DFT results

Formula & Symmetry & System & expt. & Method & Calculated band gap [eV] \\
\hline
XeN₂O₄F₂ & P-1 & - & - & HSE06+D3(BJ) & 4.42 \\
Pb₂Cd₂S₃Se & R3m & - & - & TASK & 1.53 \\
NpAl₂ & Fd-3m & - & band gap 0 eV (MgCu2 type, metallic, no gap) & PBEsol & 0.00 \\
InGa₃P₃As & R3m & - & - & r2SCAN & 0.74 \\
ZrCdMg₂ & P4/mmm & - & - & HSE06 & 0.00 \\
Ga₄Al₂P₃As₃ & Pm & +1.2% axial strain in the [100] direction & - & HSE06@PBE & 1.83 \\
VAg₅Zn₄ & P4/mmm & - & - & PBEsol+DMFT & 0.00 \\
Mg2Cd3Te5 & I-4m2 & - & Cd0.6Mg0.4Te (alloy, F-43m): band gap 2.35 eV (film, 5 K) & mBEEF & 1.85 \\
BaLa2Nb2O9 & I4/mmm & -1% uniaxial strain along [100] & - & HSE06 & 2.90 \\
Cu2MnSiS3Se & Cm & at 5 GPa & - & HSE06 & 2.33 \\
Pd₂AlPb₃ & Fmm2 & at the lattice parameters of Pd₂InPb₃ & - & HSEsol & 0.00 \\
Sc₃InAl₂N₆ & Amm2 & +2.4% axial strain in the [010] direction & - & B1WC & 1.82 \\